Simulation summary

Compound & Space group & System & Method & Remark & Result & experiment \\
\hline
TiHfCN & No. 123 & - & MACE-MPA-0 (machine-learned potential) & - & lowest zone-center optical phonon frequency (negative if imaginary) 184.1 cm^-1 & - \\
Ba2GaTaO6 & P4/mmm & -1.2% biaxial strain in the (100) plane & r²SCAN & - & strain energy E$_s$ 3.820 meV/atom; half-trace of the in-plane stress tensor (compression negative) -3.951 GPa & - \\
PdFe & No. 221 & cell parameters taken from CoFe & GGA-PBE & - & net spin moment 1.61 Bohr magnetons per atom & unstrained PdFe (disordered fcc, Fm-3m): saturation moment per atom 1.5 μB (298 K, atomically disordered) \\
Ge$_2$WCrTe$_6$ & - & atomically thin sheet, +1.2% equibiaxial in-plane strain & PET-OMat-S (machine-learned potential) & - & strain energy E$_s$ 2.291 meV/atom; average in-plane stress σ$_{2D}$ (+ tensile, − compressive) 0.696 N/m & - \\
CoBi$_2$Te$_4$ & - & atomically thin sheet & vdW-DF & - & density of states N(E) averaged over approximately E$_F$ ± 0.2 eV 0.393 states/eV per atom; spin polarization ratio near the Fermi energy 83.04 %; largest on-site spin moment 0.813 μ_B & - \\
In$_4$Ga$_2$P$_3$As$_3$ & No. 8 & biaxial ε$_∥$ = -0.5%, (001) plane & optB86b-vdW & - & calculated E$_g$ 0.25 eV & - \\
GaAlN$_2$ & No. 26 & [010] axis strained uniaxially by -2% & GGA-PBE & - & CBM effective mass 0.24 m₀ & - \\
Ni2In-type Mg$_2$Sn & - & - & GGA-PBEsol & - & average volume per atom 22.4 Å³ per atom & Mg2Sn (Fm-3m): volume 25.80 Å³/atom (diffraction) \\
MgZnCd$_2$O$_4$ & No. 36 & biaxial ε$_∥$ = -1.2%, (010) plane & GGA-PBEsol & - & strain energy E$_s$ 1.572 meV/atom; half-trace of the in-plane stress tensor (compression negative) -1.386 GPa & - \\
CuMn3O2F6 & P21/c & - & PBE+U & - & lattice constant a 5.578 Å; unit-cell edge length b 4.727 Å; length of lattice vector c 11.11 Å; cell angle beta (conventional cell) 96.90 ° & - \\
MgZnO$_2$ & No. 115 & biaxial ε$_∥$ = -0.75%, (001) plane & r²SCAN & - & calculated E$_g$ 2.51 eV & Mg0.5Zn0.5O (alloy): band gap 4.5 eV (film) \\
VPb$_2$ & No. 180 & - & WC & - & net spin moment 0.49 Bohr magnetons per atom & - \\
IrAl$_3$ & No. 166 & - & PET-OMat-S (machine-learned potential) & - & average volume per atom 15.5 Å³ per atom & - \\
LiHS & No. 26 & [010] axis strained uniaxially by -2% & GGA-PBEsol & - & static dielectric constant ε$_0$ 5.5 & - \\
HfZrO4 & Pc & -1% biaxial strain in the (001) plane & r²SCAN & - & lattice constant a 4.993 Å; unit-cell edge length b 5.201 Å; length of lattice vector c 5.101 Å; density 8.368 g/cc; mean nearest-neighbour distance 2.054 Å; min. O–1NN distance 2.015 Å & - \\
MoPtP$_2$F$_2$ & No. 156 & at a pressure of 1.5 GPa & TPSS & doubtful & density of states N(E) averaged over approximately E$_F$ ± 0.2 eV 0.426 states/eV per atom & - \\
wurtzite-derived beta-CuGaO$_2$ & - & biaxial ε$_∥$ = -0.5%, (100) plane & GGA-PBEsol & - & lattice constant a 5.371 Å; unit-cell edge length b 6.413 Å; length of lattice vector c 5.396 Å; density 5.906 g/cc; mean nearest-neighbour distance 1.875 Å; min. O–1NN distance 1.853 Å & CuGaO2 (Pna21): a = 5.46, b = 6.61, c = 5.274 Å (293 K, diffraction, on the paper's own axes); unstrained CuGaO2 (R-3m): density 6.034 g/cm³ (X-ray) \\
famatinite-type Cu$_3$AsSe$_4$ & - & biaxial ε$_∥$ = +2%, (001) plane & r²SCAN & - & perpendicular strain ε$_⊥$ along the (001) normal -2.576 % & - \\
ScInBi$_2$O$_6$ & No. 146 & +4.5% [0001]/[11$\bar{2}$0] shear strain & HSE03 & - & calculated direct band gap 4.149 eV & - \\
PtNi3Si4 & Pm & -1.2% biaxial strain in the (010) plane & MACE-MPA-0 (machine-learned potential) & - & average volume per atom 12.9 Å³ per atom & - \\
graphite (C) & P63/mmc & +1% biaxial strain in the (0001) plane & r2SCAN+rVV10 & - & average volume per atom 8.9 Å³ per atom & unstrained C (P63/mmc): volume 8.82 Å³/atom (diffraction) \\
K$_2$NaAlF$_6$ & No. 225 & biaxial ε$_∥$ = +2%, (110) plane & PBE+D3 & - & strain energy E$_s$ 2.345 meV/atom; half-trace of the in-plane stress tensor (compression negative) 1.669 GPa & - \\
SiGe & No. 164 & - & GFN1-xTB (tight binding) & - & average volume per atom 23.1 Å³ per atom & - \\
tetragonal PbTiO$_3$ & - & [100] axis strained uniaxially by -1.2% & PET-OMat-S (machine-learned potential) & - & average volume per atom 14.0 Å³ per atom & unstrained PbTiO3 (P4mm): volume 12.63 Å³/atom (diffraction) \\